First-principles data

DFT (r2SCAN) predicts that Ag<sub>9</sub>Li (P4/mmm) (keeping the Ag<sub>9</sub>Cu lattice) (remark: doubtful) has a D(E) averaged from about 0.2 eV below to about 0.2 eV above E<sub>F</sub> of 0.243 states/eV per atom.
r2SCAN+D3(BJ) gives BeCa<sub>3</sub>O<sub>4</sub> (I-42m) a wavenumber of the lowest-lying optical phonon at the Brillouin zone centre (negative if imaginary) of 154.1 cm⁻¹, an average electronic part of the relative permittivity of 3.465, a static refractive index n(0) averaged over directions of 1.861 and a birefringence n<sub>∥</sub> − n<sub>⊥</sub> relative to the optic axis of -0.035.
hybrid DFT (HSE06) predicts that ordered CdS<sub>0.75</sub>Se<sub>0.25</sub> (I4/mmm) (+2% uniaxial strain parallel to [100]) has an atomic volume of 21.1 A^3/atom.
WC gives LaInF6 (Fm-3m) (+1% biaxial strain in the (001) plane) an atomic volume of 21.6 A^3/atom.
r2SCAN0 gives SrCaAgSb (F-43m) (remark: doubtful) a calculated minimum direct energy gap of 0.803 eV.
optB88-vdW predicts that Yb3LuCo8 (P-4m2) (remark: doubtful: it includes the strain energy of another functional's geometry) has a mixing energy relative to YbCo<sub>2</sub> and LuCo<sub>2</sub> in the Fd-3m structure of -12.82 meV/atom.
hybrid DFT (HSE06) predicts that WCu<sub>2</sub>Ni (I4/mmm) has an enthalpy of formation of 0.51 eV/atom.
EAM (force field) gives AlTiPt6 (P4/mmm) a wavenumber of the lowest-lying optical phonon at the Brillouin zone centre (negative if imaginary) of 67.56 cm⁻¹.
vdW-DF3-opt2 predicts that Sc<sub>2</sub>AlGaN<sub>4</sub> (C2/m) has a harmonic mean of the directional hole effective masses of 0.609 m₀.
r2SCANh predicts that Sr<sub>2</sub>SH<sub>2</sub> (P-3m1) has a calculated minimum direct energy gap of 4.059 eV.
PET-OMat-S (machine-learned potential) gives Nb<sub>2</sub>Co (I4/mmm) (remark: without LO-TO splitting) a highest phonon wavenumber at q = 0 (without LO–TO splitting) of 224 cm⁻¹.
DFT (PBEsol) gives Mo<sub>4</sub>Ag (I4/m) a second-order elastic constant C<sub>44</sub> of 84.13 GPa, an intraband plasma frequency ω<sub>p</sub> (isotropic average) of 4.630 eV, a Drude ħω_p (ab-plane component) of 4.418 eV, a Drude plasma energy ħω_p along the c axis of 5.026 eV, a product of resistivity and electron mean free path, averaged over directions of 9.573 10⁻¹⁶ Ω m² and a resistivity–mean free path product in the basal plane of 10.57 10⁻¹⁶ Ω m².
BEEF-vdW gives Mo<sub>2</sub>PtNi (Pmm2) (keeping the Mo<sub>2</sub>PtAg lattice) a D(E) averaged from about 0.2 eV below to about 0.2 eV above E<sub>F</sub> of 0.972 states/eV per atom and a mean magnitude of the group velocity on the Fermi surface of 2.948 10⁵ m/s.
hybrid DFT (HSE06) predicts that ordered In<sub>0.5</sub>Ga<sub>0.5</sub>P (Cm) has an atomic volume of 23.0 A^3/atom.
rVV10 predicts that WSnS<sub>2</sub>Se<sub>2</sub> (P-3m1) (remark: without LO-TO splitting) has a highest phonon wavenumber at q = 0 (without LO–TO splitting) of 344 cm⁻¹.
When Mg2PN3 (Cmc21) is measured, a = 9.759, b = 5.635, c = 4.743 Å (diffraction, on the paper's own axes). DFT (r2SCAN) gives Mg<sub>2</sub>PN<sub>3</sub> (Cmc2<sub>1</sub>) an a-axis lattice constant of 9.712 Å, a b of 5.645 Å, a c of 4.692 Å, a calculated density of 3.140 g/cm³, an average nearest-neighbor distance of 1.777 Å and a mean bond length at the P site for 4-fold coordination of 1.649 Å.